{"compound": "CsCl-type AlPd", "method": "MACE-MPA-0 (a learned potential that was trained on PBE), at its own relaxed structure and not DFT's", "formation energy per atom [eV atom⁻¹]": -0.9, "experimental value": "AlPd (phase not stated): formation enthalpy -180 kJ/mol"}
{"compound": "grossular (Al2Ca3Si3O12)", "method": "optB86b-vdW", "atomic volume [Å^3/atom]": 10, "experimental value": "volume 10.39 Å³/atom (298 K, diffraction)"}
{"compound": "monoclinic TaAlCa2O6", "space_group": "P21/c, monoclinic", "method": "PBE0", "electronic contribution to the dielectric constant": 3.79}
{"compound": "orthorhombic FeYO3", "system": "on the r2SCAN+U structure", "method": "HSE06", "remark": "on the structure from r²SCAN+U, of the electrons alone, at long wavelengths", "refraction index": 2.23, "refractive index anisotropy (Δn)": 0.0512, "experimental value": "size of the birefringence 0.034 (single crystal, n_a - n_b, light along c, wavelengths 1100-1800 nm; later compensator data somewhat smaller, polarization rotation spectrum)"}
{"compound": "orthorhombic SiS2", "method": "revPBE", "remark": "it relaxed far from the starting structure", "formation energy per atom [eV atom⁻¹]": -0.7, "experimental value": "formation enthalpy -0.88 eV/atom (298 K, thermochemical tables)"}
{"compound": "rutile SnO2", "space_group": "P42/mnm, tetragonal", "method": "r²SCAN+D3", "formation energy per atom [eV atom⁻¹]": -1.9, "experimental value": "formation enthalpy -577.6 kJ/mol (298 K)"}
{"compound": "full-Heusler SnMnCo2", "method": "LAK", "formation energy per atom [eV atom⁻¹]": 0.0, "experimental value": "formation enthalpy -62.41 kJ/mol (powder, 298 K, high-temperature direct synthesis calorimetry)"}
{"compound": "NaB3O5", "space_group": "P21/c", "method": "r²SCAN0", "calculated energy gap [eV]": 8.2}
{"compound": "skutterudite Os4EuSb12", "method": "r²SCAN+D3", "calculated energy gap [eV]": 0.0}
{"compound": "orthorhombic Re2P", "space_group": "Pnma, orthorhombic", "method": "r²SCAN+rVV10, corrected for spin-orbit coupling", "formation energy per atom [eV atom⁻¹]": -0.3}
{"compound": "orthorhombic Pb4V2O21Se6", "space_group": "Fdd2, orthorhombic", "method": "revPBE+D3", "remark": "D3 may have made this false", "formation energy per atom [eV atom⁻¹]": -1.2}
{"compound": "CoPS3", "space_group": "C2/m", "method": "BLYP", "remark": "it relaxed far from the starting structure; in its own antiferromagnetic order", "total magnetic moment per atom [μB per atom]": 0.0}
{"compound": "orthorhombic Re2O7", "space_group": "P212121, orthorhombic", "method": "r²SCAN+D4", "formation energy per atom [eV atom⁻¹]": -1.7, "experimental value": "formation enthalpy -1245 kJ/mol (298 K)"}
{"compound": "trigonal Nb2MgBa3O9", "space_group": "P-3m1, trigonal", "method": "RPBE", "static dielectric constant ε_0": 100, "experimental value": "static permittivity 32 (complex perovskite, ceramic, microwave frequency)"}
{"compound": "CsCl-type TlCl", "method": "PBE", "formation energy per atom [eV atom⁻¹]": -1.0, "experimental value": "formation enthalpy -204.1 kJ/mol, or -1.058 eV/atom (298 K)"}
{"compound": "orthorhombic InYBa2Se5", "space_group": "Cmc21, orthorhombic", "system": "on the r2SCAN+rVV10 structure", "method": "PBE0", "calculated energy gap [eV]": 2.7, "experimental value": "band gap 2.31 eV (powder, diffuse reflectance)"}
{"compound": "monoclinic Ti4Sm2BaO12", "space_group": "Pm, monoclinic", "method": "PBEsol", "formation energy per atom [eV atom⁻¹]": -3.3}
{"compound": "B1 KI", "method": "r²SCAN+D4", "static dielectric constant ε_0": 5, "experimental value": "static permittivity 4.89 (NaCl structure, 298 K, at 1.6 kHz)"}
{"compound": "CrB-type NbB", "method": "r²SCAN+D3", "atomic volume [Å^3/atom]": 11, "experimental value": "volume 11.39 Å³/atom (diffraction)"}
{"compound": "KYbSiS4", "space_group": "P21", "method": "revTPSS", "spin moment per Yb atom [μB]": 0.65}
{"compound": "tetragonal CuSr2O2Br2", "space_group": "I4/mmm, tetragonal", "system": "on the r2SCAN+U+rVV10 structure", "method": "r²SCAN+U+rVV10 with independent particles and HSE06's gap, at long wavelengths", "refraction index": 1.98, "refractive index anisotropy (Δn)": 0.138}
{"compound": "NdPO4", "space_group": "P21/c", "method": "PBE0", "atomic volume [Å^3/atom]": 12, "experimental value": "volume 12.14 Å³/atom (diffraction)"}
{"compound": "AlB2-type ScB2", "method": "HSE06", "a [Å]": 3.136, "unit-cell edge length c [Å]": 3.513, "experimental value": "a = 3.146, c = 3.517 Å (AlB2 type)"}
{"compound": "Heusler FeCo2Si", "method": "r²SCANh", "atomic volume [Å^3/atom]": 11}